Simulation summary

Crystal & Space group & System & Method & Remark & Result & experiment \\
\hline
TaRh & P2/m & - & LDA & - & DOS within ~0.2 eV of E_F 0.948 states/eV per atom & - \\
SbNO & P-4 & - & PBEsol & - & frequency of the lowest Γ-point optical mode (negative values denote imaginary frequencies) -25.70 1/cm & - \\
LiCN & Pmmn & - & HSE06 & - & volume per atom 12 Å³/atom & LiCN (Pnma): volume 17.69 Å³/atom (diffraction) \\
Zr2Al & Amm2 & - & r²SCAN+D3(BJ) & - & volume per atom 21 Å³/atom & - \\
CsReCl6 & R-3 & - & r²SCAN+SOC & - & DOS within ~0.2 eV of E_F 0.421 states/eV per atom; maximum local spin moment 1.587 μB; max. abs. orbital moment on a single atom 0.345 μB & - \\
GeSiC2 & P-4m2 & at 8 GPa & GW (G0W0@r²SCAN) & - & calculated minimum direct band gap 2.805 eV & - \\
V4InGeN2 & P-6m2 & - & HSE06 & doubtful: it includes the strain energy of another functional's geometry & formation energy -0.7 eV/atom & - \\
NaLiZnPbSe4 & Pc & - & PBEsol & without LO-TO splitting & highest optical phonon frequency at Γ 331 1/cm & - \\
GaAl2BSb4 & Pmm2 & - & r²SCAN+rVV10 & - & calculated minimum direct band gap 0.336 eV & - \\
In4AlP5 & Imm2 & - & PET-OMat-S (machine-learned potential) & - & formation energy -0.3 eV/atom & - \\
GdVO4 & P4/nbm & - & HSE06 & - & volume per atom 12 Å³/atom & GdVO4 (I41/amd): volume 13.63 Å³/atom (diffraction) \\
Hg2ZnSSe2 & P3m1 & - & PBEsol & - & elastic stiffness constant C44 15.40 GPa; ν_H 0.363; polycrystalline longitudinal sound velocity 3.325 km s⁻¹; S-wave velocity of the polycrystalline material 1.543 km s⁻¹; Debye temperature from elastic constants 176.0 K & - \\
B2PAs & I-42d & -4.5% uniaxial strain along [110], other dimensions held & HSE06 & - & calculated minimum direct band gap 1.442 eV & - \\
TaSi & Pnma & - & r2SCAN & - & DOS within ~0.2 eV of E_F 0.465 states/eV per atom & - \\
Sr2RuAlO6 & Fm-3m & +0.5% biaxial strain in the (001) plane & LDA & not the ground state & magnetization M 0.2 Bohr magnetons per atom & - \\
K2S2O5 & P21/m & - & SCAN0 & - & calculated band gap E_g 5.9 eV & - \\
K3BrCl2F6 & C2/m & - & HSE06 & - & volume per atom 24 Å³/atom & - \\
AlB2P2As & Imm2 & at 2.5 GPa & r2SCAN & - & volume per atom 15 Å³/atom & - \\
RbAgCl2 & P4/nmm & - & LDA & - & frequency of the lowest Γ-point optical mode (negative values denote imaginary frequencies) 29.01 1/cm & - \\
RbCrS2 & R3m & +1% biaxial strain in the (10-10) plane & rVV10+U & - & maximum local spin moment 3.197 μB & - \\
In3Ga2As2Bi3 & R3m & - & GAM & without LO-TO splitting & highest optical phonon frequency at Γ 196 1/cm & - \\
SnWMoSe6 & Cm & on the lattice of SnWMoS6 & r²SCAN+rVV10 & - & mean nearest-neighbor separation 2.532 Å; mean first-shell distance ⟨R⟩ for the Se site 2.558 Å & - \\
K2AuAs & Cmcm & - & N12-SX & - & calculated minimum direct band gap 1.540 eV & - \\
Cu3AgCl4 & I-42m & -0.8% biaxial strain in the (001) plane & PBEsol & - & frequency of the lowest Γ-point optical mode (negative values denote imaginary frequencies) 15.77 1/cm & - \\